First-principles data

Experiment gives Be4Si2O9H2 (Cmc21) a bulk modulus of 72 GPa (bertrandite, high-pressure X-ray diffraction). Calculations on bertrandite (Be4Si2O9H2) with r²SCAN+D3, Reuss's bound, as under hydrostatic pressure yield a compression modulus of 73 GPa.
With vdW-DF2, we obtain for hauerite (manganese disulfide) an effective isotropic shear modulus μ of 31.1 GPa, an effective isotropic Young modulus Y of 77.8 GPa, a polycrystalline Poisson's ratio ν of 0.250, a single-crystal elastic constant C11 of 90.1 GPa, a single-crystal elastic constant C12 of 32.7 GPa and a single-crystal elastic constant C13 of 32.7 GPa.
As measured, GaCd2AgS4 (Pmn21) has a band gap of 2.28 eV (single crystal, 297 K, optical absorption edge). Calculations on GaCd2AgS4 in Pmn21 with hybrid DFT (HSE06) yield a calculated Eg^dir of 2.22 eV.
Experimentally, Sn4Au (Aea2) has a volume of 24.84 Å³/atom (diffraction). Calculations on eta-Sn4Au in Ccce with BLYP yield a volume per atom of 29 Å3/atom.
Calculations on perovskite potassium nickel trifluoride in Pm-3m with r²SCAN+rVV10 yield a cohesive energy of 4.38 eV/atom.
With r²SCAN+U with independent particles and HSE06's gap, where absorption reaches 1 per μm, we obtain for rock-salt VO in Fm-3m (on the r2SCAN+U structure) (remark: by direct transitions alone, 0.63 eV above the indirect gap) a calculated Eg (optical) of 3.79 eV.
When Zn2MoO4(TeO3) (P21) is measured, the volume is 14.14 Å³/atom (293 K, diffraction). With r²SCAN+D4, we obtain for Zn2MoO4(TeO3) in P21 a volume per atom of 14 Å3/atom.
When Mn2Sb (P4/nmm) is measured, a = 4.08, c = 6.56 Å (Cu2Sb type). Calculations on Cu2Sb-type dimanganese antimonide with hybrid DFT (HSE06) yield a lattice parameter a of 4.313 Å and a cell length c of 6.548 Å.
With HSE06+D3, we obtain for nickel orthovanadate in Cmce (remark: D3 may have made this false) a single-crystal elastic constant C33 of 253 GPa, a single-crystal elastic constant C44 of 66.4 GPa and a single-crystal elastic constant C66 of 72.3 GPa.
In the lab, SnO (P4/nmm) shows a = 3.796 Å (litharge type (B10)). With vdW-DF-cx, we obtain for alpha-SnO in P4/nmm a lattice parameter a of 3.817 Å and a cell length c of 4.725 Å.
In experiments on PbTe (Fm-3m), the formation enthalpy is -70.7 kJ/mol (298 K). Calculations on B1 lead telluride with r²SCAN+D3 yield a ΔHf of -0.5 eV/atom.
Experiment gives WCaSr2O6 (P21/c) a band gap of 3.51 eV (double perovskite, powder, optical gap quoted from earlier work). Calculations on WCaSr2O6 in P21/c with revPBE yield a calculated Eg^dir of 3.20 eV.
With hybrid DFT (HSE06), we obtain for Heusler GaHfPd2 a ΔHf of -0.9 eV/atom.
Calculations on BeAlSiO4(OH) in P21/c with BEEF-vdW yield a calculated Eg^dir of 5.76 eV.
When BaSe (Fm-3m) is measured, the volume is 35.94 Å³/atom (diffraction). Calculations on NaCl-type barium selenide with DFT (LDA) yield a volume per atom of 34 Å3/atom.
When NaNO2 (Imm2) is measured, the optical gap is 3.14 eV (293 K). With DFT (r2SCAN), we obtain for ferroelectric sodium nitrite a calculated band-gap energy of 2.9 eV.
When CdGa2S4 (I-4) is measured, a = 5.57 Å. With optB86b-vdW, we obtain for defect chalcopyrite cadmium thiogallate a lattice parameter a of 5.550 Å and a cell length c of 10.239 Å.
Experimentally, GdScS3 (Pnma) has a band gap of 2.1 eV (optical band gap). Calculations on GdScS3 in Pnma (on the r2SCAN structure) with CAM-B3LYP yield a calculated band-gap energy of 5.6 eV.
In the lab, YFeO3 (Pnma) shows a size of the birefringence of 0.034 (single crystal, n_a - n_b, light along c, wavelengths 1100-1800 nm; later compensator data somewhat smaller, polarization rotation spectrum). Calculations on perovskite yttrium orthoferrite with PBEsol+U (remark: of the electrons alone, at long wavelengths, on the crystal relaxed again in that, with a U of 3.5 eV on Fe) yield an optical refractive index of 2.53 and a Δn of 0.0800.
With MS2, we obtain for lanthanum calcium oxyborate in Cm an effective isotropic shear modulus μ of 40.8 GPa, an effective isotropic Young modulus Y of 108 GPa, a polycrystalline Poisson's ratio ν of 0.321, a single-crystal elastic constant C11 of 156 GPa, a single-crystal elastic constant C12 of 68.2 GPa and a single-crystal elastic constant C13 of 81.2 GPa.
With RPBE, we obtain for Rh2TiSn in I4/mmm a ΔHf of -0.7 eV/atom.
Calculations on ZrAu2 in I4/mmm with vdW-DF3-opt2 yield a site-resolved spin magnetic moment of Zr of 0.00 μB.
In the lab, Sn2Fe3 (R-3m) shows an ordered moment of 2.1 μB (single crystal, for Fe, 5 K, saturation magnetization per Fe). Calculations on kagome Sn2Fe3 with optB86b-vdW yield a site-resolved spin magnetic moment of Fe of 2.12 μB.
Experimentally, RuAl (Pm-3m) has a bulk modulus of 208 GPa. Calculations on B2 ruthenium aluminide in Pm-3m with revPBE yield a compression modulus of 198 GPa.
When AlPd (Pm-3m) is measured, a = 3.046 Å (CsCl type (B2), high-temperature form, X-ray diffraction). Calculations on B2 AlPd with B3LYP yield a lattice parameter a of 3.089 Å.
As measured, AgInTe2 (I-42d) has a = 6.406, c = 12.56 Å (chalcopyrite). Calculations on chalcopyrite silver indium telluride with SCAN yield a lattice parameter a of 6.467 Å and a cell length c of 12.805 Å.
Measurements on ScRu (Pm-3m) find a = 3.203 Å (CsCl type). Calculations on B2 ScRu in Pm-3m with DFT (r2SCAN) yield a lattice parameter a of 3.193 Å.
Calculations on chalcopyrite LiGaTe2 in I-42d with r²SCAN+rVV10 yield a volume per atom of 29 Å3/atom.
Calculations on magnesium thiogallate in C2/c with r²SCAN0 yield a calculated band-gap energy of 4.3 eV.
Measurements on MnB2 (P6/mmm) find a saturation moment per atom of 0.0833 μB (AlB2 type, bulk magnetic measurements). Calculations on AlB2-type manganese diboride with r²SCAN+D3 (remark: in its own antiferromagnetic order) yield a magnetization M of 0.0 μ_B/atom.
Experiment gives B6P (R-3m) a Debye temperature of 1160 K (boron carbide type, from elastic constants, sound velocities). Calculations on boron subphosphide in R-3m with LAK yield a longitudinal acoustic velocity (vL) of 13.8 km/s, a shear-wave speed of 9.07 km/s and a ΘD of 1430 K.
With PBE0, we obtain for SiP2O7 in Pa-3 a calculated band-gap energy of 8.8 eV.